* alpha-distrontium divanadate in P-1: DFT-r2SCAN optical dielectric constant 3.42, lowest Γ-point optical vibrational wavenumber 46 cm^-1, highest Γ-point phonon frequency including LO–TO splitting 970 cm^-1, average frequency of the IR-active modes 108 cm^-1, lowest principal value of static εr 9.78
* Ta2SbS10 in P21212: DFT-r2SCAN r2SCAN electronic dielectric constant 5.44
* rhombohedral indium sesquioxide: DFT-r2SCAN lattice thermal conductivity along the most conductive direction at 300 K (BTE, r2SCAN) 16.08 W/m·K
* Ca(SH)I in P63mc: r2SCAN+rVV10 total magnetic moment per atom 0.00 μB per atom
* tetradymite-type Sb2Te2Se: r2SCAN+D4 enthalpy of formation -0.19 eV/atom
* Mg2CdZnS4 in I-42m: DD-r2SCANH with spin-orbit coupling calculated bandgap energy 4.25 eV
* Sr2Mg(BO3)2 in C2/m: DFT-HSE06 calculated bandgap energy 6.59 eV; vs experimental value: optical gap = 7.21 eV (single crystal, UV cut-off edge in transmission)
* CaNi2Si2 in I4/mmm: DFT-r2SCAN total magnetic moment per atom 0.00 μB per atom
* Ca2InOsO6 in P21/c: DFT-r2SCAN largest atomic magnetic moment 1.38 μB, spontaneous magnetization 0.00 T, energy change from FM to the most stable non-FM ordering -16 meV per magnetic atom
* YFeAl in P-62m: DFT-r2SCAN average volume per atom 19.1 A^3/atom
* Zr3Ru in P4/mmm: DFT-r2SCAN average volume per atom 20.1 A^3/atom
* Zr3Cu2Tl2 in Cmmm: DFT-r2SCAN (remark: the magnetic order is undecided) largest atomic magnetic moment 0.23 μB, spontaneous magnetization 0.00 T, magnitude of the spin polarisation P at the Fermi energy 0.00 %, energy change from FM to the most stable non-FM ordering -2 meV per magnetic atom